{"formula": "B-Ta2O5", "sg": "C2/c", "case": "+1.2% biaxial strain in the (001) plane", "lab value": "unstrained Ta2O5 (Pmmm): volume = 12.73 Å³/atom (diffraction)", "xc": "SevenNet-0 (machine-learned potential)", "volume [A^3/atom]": 12.6}
{"formula": "rock-salt TiN", "sg": "Fm-3m", "lab value": "volume = 9.49 Å³/atom (diffraction)", "xc": "vdW-DF-cx", "volume [A^3/atom]": 9.4}
{"formula": "A15 V3Pb", "lab value": "volume = 15.04 Å³/atom (diffraction)", "xc": "SevenNet-0 (machine-learned potential)", "volume [A^3/atom]": 15.9}
{"formula": "AlTaO4", "sg": "P-4m2", "lab value": "AlTaO4 (C2/m): volume = 11.73 Å³/atom (diffraction)", "xc": "r2SCAN", "volume [A^3/atom]": 9.8}
{"formula": "HfVSiO6", "sg": "P3m1", "case": "pressurized to 10 GPa", "xc": "CHGNet 0.3.0 (machine-learned potential)", "volume [A^3/atom]": 9.1}
{"formula": "periclase (MgO)", "case": "+3% strain applied along the [111] axis", "lab value": "unstrained MgO (Fm-3m): volume = 9.34 Å³/atom (296 K, diffraction)", "xc": "PBEsol+D3(BJ)", "volume [A^3/atom]": 9.5}
{"formula": "Zn2GeSe3", "sg": "P3m1", "xc": "rev-vdW-DF2", "volume [A^3/atom]": 25.7}
{"formula": "CuPt-ordered Ga2SbAs", "sg": "R3m", "xc": "PBE", "volume [A^3/atom]": 26.9}
{"formula": "PbSb2O6", "sg": "R-3m", "case": "pressurized to 1.5 GPa", "lab value": "PbSb2O6 (P-31m) at ambient pressure: volume = 14.54 Å³/atom (diffraction)", "xc": "PBE", "volume [A^3/atom]": 13.3}
{"formula": "MnTe", "sg": "I-4m2", "lab value": "MnTe (P63/mmc): volume = 25.25 Å³/atom (diffraction)", "xc": "LDA", "volume [A^3/atom]": 27.2}
{"formula": "β-Ge3N4", "sg": "P63/m", "case": "+0.75% strain applied along the [1-100] axis", "xc": "PBEsol", "volume [A^3/atom]": 12.4}
{"formula": "InGaAlP3", "sg": "P3m1", "xc": "r2SCAN", "volume [A^3/atom]": 22.2}